Computed values

- AgBaTeF (space group P4/nmm): PET-MAD-S 1.6+D3(BJ) (machine-learned potential) energy of formation -2.2 eV per atom
- ScB5P6 (space group Amm2): optB88-vdW (remark: doubtful: it includes the strain energy of another functional's geometry) energy of formation 0.1 eV per atom
- AlBP2, nanosheet: DFT-PBEsol energy of formation 0.2 eV per atom
- V2FeCuO7 (space group C2): DFT-PBEsol energy of formation -1.9 eV per atom
- L12 Cu3Au: DFT-PBE energy of formation 0.0 eV per atom [experimental value: formation enthalpy -28.45 kJ/mol (quoted from Orr)]
- Bi3AlIn2 (space group P3m1): SevenNet-0 (machine-learned potential) energy of formation 0.0 eV per atom
- CoB (space group Pnma): DFT-PBE (remark: doubtful: it includes the strain energy of another functional's geometry) energy of formation -0.4 eV per atom
- Al2AsBi (space group R3m): DFT-PBEsol energy of formation -0.1 eV per atom
- Bi4MnCrEu2 (space group Imm2): PET-OMat-S (machine-learned potential) energy of formation -0.3 eV per atom
- VSbCl (space group P3m1): PBE+D3(BJ) (remark: not the ground state) energy of formation -0.5 eV per atom
- HfSiO4 (space group P21): SevenNet-0 (machine-learned potential) energy of formation -3.1 eV per atom [experimental value: HfSiO4 (hafnon (zircon structure), I41/amd): formation enthalpy -2050.6 kJ/mol (298 K, drop solution calorimetry)]
- cubic perovskite SnPbO3 (space group Pm-3m): r2SCAN+rVV10 energy of formation -1.6 eV per atom
- rutile WO2 (space group P42/mnm): DFT-PBEsol (remark: doubtful: it includes the strain energy of another functional's geometry) energy of formation -1.9 eV per atom [experimental value: WO2 (P21/c): formation enthalpy -134 kcal/mol]
- TiTaSiGe (space group Pm): r2SCAN+rVV10 (remark: doubtful: it includes the strain energy of another functional's geometry) energy of formation -0.5 eV per atom
- ordered InP0.5Sb0.5 (space group P-4m2): DFT-PBE energy of formation -0.1 eV per atom
- ScNbO4 (space group P-4m2): DFT-PBE energy of formation -3.0 eV per atom
- PtCo3Si4 (space group R3): DFT-PBEsol energy of formation -0.6 eV per atom
- HfZrCN (space group R3m): DFT-PBEsol energy of formation -1.5 eV per atom
- LiK2Te3 (space group Cmcm): PET-OMat-S (machine-learned potential) energy of formation -0.8 eV per atom
- In6GaAs5Sb2 (space group R3m): PET-MAD-S 1.6 (machine-learned potential) energy of formation -0.3 eV per atom
- Pb3C2Ge (space group Imm2): DFT-PBEsol energy of formation 1.1 eV per atom
- Cu5Ca (space group P6/mmm): LAK (remark: doubtful: it includes the strain energy of another functional's geometry) energy of formation -0.1 eV per atom
- RuCa2O4 (space group Cmce): DFT (LDA) (remark: doubtful) energy of formation -2.7 eV per atom
- ordered Mg0.5Zn0.5In2O4 (space group F-43m): PBE+D3(BJ) (remark: doubtful: it includes the strain energy of another functional's geometry) energy of formation -1.8 eV per atom
- NaV2S4 (space group P2/m): DFT-PBEsol (remark: doubtful: it includes the strain energy of another functional's geometry) energy of formation -1.2 eV per atom
- LiFePO4 (space group I-4), spins ferromagnetic: DFT-PBE energy of formation -1.8 eV per atom [experimental value: LiFePO4 (Pnma): formation enthalpy -1616 kJ/mol (high-temperature drop calorimetry)]
- VAlBa2S6 (space group P4/mmm): DFT-PBE energy of formation -1.2 eV per atom
- WP2 (space group I4/mmm): r2SCAN+D3(BJ) energy of formation 0.0 eV per atom
- Pt2NbSe4Te2 (space group C2/m): DFT-PBE (remark: doubtful: it includes the strain energy of another functional's geometry) energy of formation -0.3 eV per atom
- Cd5Hg3Te8 (space group Pm), Pm order with 33% unlike pairs: DFT-r2SCAN energy of formation -0.4 eV per atom
- IrPdRu2Si2 (space group P-6m2): MACE-MPA-0 (machine-learned potential) energy of formation -0.3 eV per atom
- Ni3Pt3FeMn (space group P-4m2): DFT-PBEsol energy of formation -0.2 eV per atom